Calculated properties

crystal; symmetry; system; functional; remark; result; experiment
MoW2O9; #65; -; PET-MAD-S 1.6 (machine-learned potential); -; volume 15 Å³ per atom; -
Ni6CoMn; #123; +1.6% biaxial strain parallel to (001), zero out-of-plane strain; optB88-vdW; -; net moment 1.1 μB per atom; -
cubic Pb2ScTaO6; Fm-3m; -; DFT-PBE; -; mean electron mass 0.28 electron masses; -
Al4GaYN6; #8; +1% biaxial strain parallel to (001), zero out-of-plane strain; rev-vdW-DF2; doubtful; hole mass (harmonic mean over directions) 2.121 m_e; -
V6BC3; #164; -; DFT-PBE; -; energy of formation -0.4 eV per atom; -
perovskite-type Rh3GdB; -; uniaxial strain ε = -3.6% along [001]; MACE-MPA-0 (machine-learned potential); -; volume 15 Å³ per atom; unstrained Rh3GdB (Pm-3m): volume 14.64 Å³/atom (diffraction)
ordered Cd0.75Zn0.25Se0.5Te0.5; #156; uniaxial strain ε = -4.5% along [0001]; SevenNet-0 (machine-learned potential); -; lowest optical phonon at the zone centre (negative if imaginary) 23.28 cm⁻¹; -
ordered Sn0.2Si0.8C; #119; under biaxial strain of -3% in the (100) plane; GFN1-xTB (tight binding); doubtful; mean electron mass 0.43 electron masses; -